nickel sulfide NiS₂ (R-3m)
functional: rVV10
remark: doubtful
lattice constant c: 16.23 Å

Ca₂NiAu₃Ga₄ intermetallic (P-4m2), (100) biaxial strain, ε = +1.2%
functional: r2SCAN
lattice constant c: 10.97 Å
density: 8.609 g/cm³
mean distance to the nearest neighbour: 2.678 Å
shortest distance from Ga to its first shell of neighbours: 2.485 Å
longest distance from Ga to its first shell of neighbours: 2.643 Å
strain normal to the (100) plane: -1.329 %

strontium tungsten tin oxide Sr₄WSnO₈ (P4/mmm), +3% axial strain in the [100] direction
functional: r2SCAN
lattice constant c: 12.70 Å
density: 6.277 g/cm³
mean distance to the nearest neighbour: 2.142 Å
shortest distance from W to its first shell of neighbours: 1.984 Å
longest distance from W to its first shell of neighbours: 2.072 Å
mean transverse strain: -0.624 %

Cu4In2Sn (R-3m), at 12 GPa
functional: r2SCAN
remark: doubtful: two programs disagree under PBEsol
lattice constant c: 41.61 Å

O₂SeY₄ (R-3m), (11-20) biaxial strain, ε = +1%
functional: r2SCAN
lattice constant c: 36.23 Å
density: 5.569 g/cm³
mean distance to the nearest neighbour: 2.496 Å
shortest distance from O to its first shell of neighbours: 2.373 Å
longest distance from O to its first shell of neighbours: 2.602 Å
strain normal to the (11-20) plane: -0.615 %

rubidium copper tungsten oxide RbCuWO₄ (I-4), (001) biaxial strain, ε = -3%
functional: HSE06
remark: doubtful: two programs disagree under PBEsol
lattice constant c: 8.232 Å
longest distance from Rb to its first shell of neighbours: 3.410 Å
strain normal to the (001) plane: 4.626 %

YFe2NiGa4 (R-3m)
functional: r2SCAN
remark: doubtful: two programs disagree under PBEsol
lattice constant c: 26.29 Å

RuSn₂ intermetallic (I4/mcm), -2.4% axial strain in the [100] direction
functional: r2SCAN
lattice constant c: 5.817 Å
density: 9.641 g/cm³
mean distance to the nearest neighbour: 2.770 Å
shortest distance from Ru to its first shell of neighbours: 2.770 Å
longest distance from Ru to its first shell of neighbours: 2.908 Å
mean transverse strain: 0.731 %
experiment: unstrained RuSn2 (I4/mcm): a = 6.389, c = 5.693 Å (diffraction)

ordered RuSi₀.₇₅Ge₀.₂₅ (R3), +1.2% axial strain in the [1-100] direction
functional: HSE06
lattice constant c: 8.228 Å
density: 8.808 g/cm³
mean distance to the nearest neighbour: 2.383 Å
shortest distance from Ge to its first shell of neighbours: 2.403 Å
longest distance from Ge to its first shell of neighbours: 2.976 Å
mean transverse strain: -0.319 %

magnesium telluride MgTe (P4₂/mnm), -0.5% axial strain in the [100] direction
functional: HSE06
lattice constant c: 4.628 Å
density: 3.589 g/cm³
mean distance to the nearest neighbour: 2.779 Å
shortest distance from Mg to its first shell of neighbours: 2.779 Å
longest distance from Mg to its first shell of neighbours: 2.814 Å
mean transverse strain: 0.211 %
experiment: unstrained MgTe (wurtzite, P63mc): density = 3.85 g/cm³

LaCuPb intermetallic (P6₃mc), (10-10) biaxial strain, ε = -0.75%
functional: r2SCAN
lattice constant c: 7.929 Å
density: 8.992 g/cm³
mean distance to the nearest neighbour: 2.882 Å
shortest distance from Cu to its first shell of neighbours: 2.768 Å
longest distance from Cu to its first shell of neighbours: 3.367 Å
strain normal to the (10-10) plane: 0.584 %

Sr₂PtAuGa₁₂ intermetallic (I4/mmm)
functional: r2SCAN
remark: doubtful: two programs disagree under PBEsol
lattice constant c: 16.12 Å

NiFe2Se4 (C2/m), -2.25% biaxial strain in the (001) plane
functional: r2SCAN
remark: doubtful
lattice constant c: 6.266 Å
density: 6.720 g/cm³
mean distance to the nearest neighbour: 2.444 Å
shortest distance from Fe to its first shell of neighbours: 2.420 Å
longest distance from Fe to its first shell of neighbours: 3.027 Å

Sn3Ti2Se7Te3 (P3m1)
functional: r²SCAN+rVV10
remark: doubtful: two programs disagree under rev-vdW-DF2
lattice constant c: 31.87 Å

zirconium telluride Zr₅Te₄ (I4/m), +2% axial strain in the [100] direction
functional: r2SCAN
lattice constant c: 3.867 Å
density: 6.967 g/cm³
mean distance to the nearest neighbour: 2.955 Å
shortest distance from Te to its first shell of neighbours: 2.935 Å
longest distance from Te to its first shell of neighbours: 3.102 Å
mean transverse strain: -0.667 %
experiment: unstrained Zr5Te4 (I4/m): a = 10.766, c = 3.842 Å (293 K, diffraction)

Ag₂AuNi₃Pd₃Sn₆ (R3), (10-10) biaxial strain, ε = -2%
functional: r2SCAN
lattice constant c: 16.16 Å
density: 10.13 g/cm³
mean distance to the nearest neighbour: 2.607 Å
shortest distance from Ag to its first shell of neighbours: 2.672 Å
longest distance from Ag to its first shell of neighbours: 3.006 Å
strain normal to the (10-10) plane: 1.989 %

CdMgSeTe (R3m), (10-10) biaxial strain, ε = -1%
functional: HSE06
lattice constant c: 21.54 Å
density: 4.674 g/cm³
mean distance to the nearest neighbour: 2.676 Å
shortest distance from Cd to its first shell of neighbours: 2.655 Å
longest distance from Cd to its first shell of neighbours: 2.780 Å
strain normal to the (10-10) plane: 0.955 %

rhombohedral KNbO₃ (R3m), (11-20) biaxial strain, ε = -3%
functional: HSE06
lattice constant c: 6.773 Å
density: 4.801 g/cm³
mean distance to the nearest neighbour: 2.038 Å
shortest distance from Nb to its first shell of neighbours: 1.865 Å
longest distance from Nb to its first shell of neighbours: 2.139 Å
strain normal to the (11-20) plane: 2.061 %
experiment: unstrained KNbO3 (Amm2): density = 4.64 g/cm³ (298 K)

Co₄Sn intermetallic (R-3m)
functional: PBEsol
remark: doubtful
lattice constant c: 29.30 Å

tetragonal SiU₃, (100) biaxial strain, ε = +2.4%
functional: r2SCAN
lattice constant c: 8.740 Å
density: 15.74 g/cm³
mean distance to the nearest neighbour: 2.881 Å
shortest distance from U to its first shell of neighbours: 2.862 Å
longest distance from U to its first shell of neighbours: 3.235 Å
strain normal to the (100) plane: -1.327 %
experiment: unstrained SiU3 (D0c type, I4/mcm): a = 6.029, c = 8.687 Å; unstrained SiU3 (I4/mcm): density = 15.6 g/cm³

iron indium sulfide FeIn₂S₄ (I-4), (110) biaxial strain, ε = -1%
functional: r2SCAN
lattice constant c: 10.88 Å
density: 4.075 g/cm³
mean distance to the nearest neighbour: 2.372 Å
shortest distance from Fe to its first shell of neighbours: 2.328 Å
longest distance from Fe to its first shell of neighbours: 2.333 Å
strain normal to the (110) plane: 0.539 %
experiment: unstrained FeIn2S4 (indite, Fd-3m): density = 4.67 g/cm³ (calculated from X-ray cell)

BaCdAsF (P4/nmm)
functional: r2SCAN
remark: doubtful
lattice constant c: 9.577 Å
experiment: c = 9.547 Å (powder)

Ag₃F₇Ge (R3m), +3% axial strain in the [11-20] direction
functional: PBEsol
lattice constant c: 9.728 Å
density: 6.146 g/cm³
mean distance to the nearest neighbour: 2.044 Å
shortest distance from Ag to its first shell of neighbours: 2.359 Å
longest distance from Ag to its first shell of neighbours: 2.624 Å
mean transverse strain: -1.190 %

vanadium cobalt antimonide V₄Co₅Sb₅ (I-4), (100) biaxial strain, ε = +1%
functional: r2SCAN
lattice constant c: 5.805 Å
density: 7.759 g/cm³
mean distance to the nearest neighbour: 2.405 Å
shortest distance from V to its first shell of neighbours: 2.347 Å
longest distance from V to its first shell of neighbours: 2.518 Å
strain normal to the (100) plane: -0.790 %

zirconium sulfide ZrS (P4/nmm), -1% axial strain in the [100] direction
functional: r2SCAN
lattice constant c: 5.571 Å
density: 5.693 g/cm³
mean distance to the nearest neighbour: 2.620 Å
shortest distance from Zr to its first shell of neighbours: 2.620 Å
longest distance from Zr to its first shell of neighbours: 2.877 Å
mean transverse strain: 0.443 %
experiment: unstrained ZrS (P4/nmm): a = 3.55, c = 6.31 Å (diffraction)

B2PAs (R3m), +1.2% biaxial strain in the (10-10) plane
functional: PBEsol
lattice constant c: 16.31 Å
density: 4.125 g/cm³
mean distance to the nearest neighbour: 1.992 Å
shortest distance from As to its first shell of neighbours: 2.037 Å
longest distance from As to its first shell of neighbours: 2.101 Å
strain normal to the (10-10) plane: -0.350 %

ClOYb (R-3m), -3% axial strain in the [11-20] direction
functional: HSE06+D3
lattice constant c: 28.16 Å
density: 6.896 g/cm³
mean distance to the nearest neighbour: 2.351 Å
shortest distance from Cl to its first shell of neighbours: 2.704 Å
longest distance from Cl to its first shell of neighbours: 2.759 Å
mean transverse strain: 0.964 %
experiment: unstrained ClOYb (R-3m): a = 3.723, c = 27.78 Å (powder X-ray diffraction)

chalcopyrite AgAlTe₂, (100) biaxial strain, ε = +1.5%
functional: HSE06
lattice constant c: 12.28 Å
density: 5.200 g/cm³
mean distance to the nearest neighbour: 2.684 Å
shortest distance from Al to its first shell of neighbours: 2.638 Å
longest distance from Al to its first shell of neighbours: 2.642 Å
strain normal to the (100) plane: -1.815 %
experiment: unstrained AgAlTe2 (chalcopyrite, I-42d): a = 6.309, c = 11.85 Å (298 K)

Hf3PdCu2Zn3 (P-62m)
functional: PBEsol
remark: doubtful
lattice constant c: 3.174 Å

cesium indium chloride Cs₂InCl₅ (P4/mmm), -0.5% axial strain in the [100] direction
functional: HSE06
lattice constant c: 5.211 Å
density: 3.115 g/cm³
mean distance to the nearest neighbour: 2.815 Å
shortest distance from In to its first shell of neighbours: 2.488 Å
longest distance from In to its first shell of neighbours: 2.605 Å
mean transverse strain: 0.043 %

FePd2Co5 (I4/mmm), at 1.5 GPa
functional: PBEsol
remark: doubtful
lattice constant c: 14.01 Å

InAlO3 (R3c), -2% biaxial strain in the (10-10) plane
functional: r2SCAN
lattice constant c: 13.07 Å
density: 6.363 g/cm³
mean distance to the nearest neighbour: 1.911 Å
shortest distance from In to its first shell of neighbours: 2.078 Å
longest distance from In to its first shell of neighbours: 2.310 Å
strain normal to the (10-10) plane: 1.386 %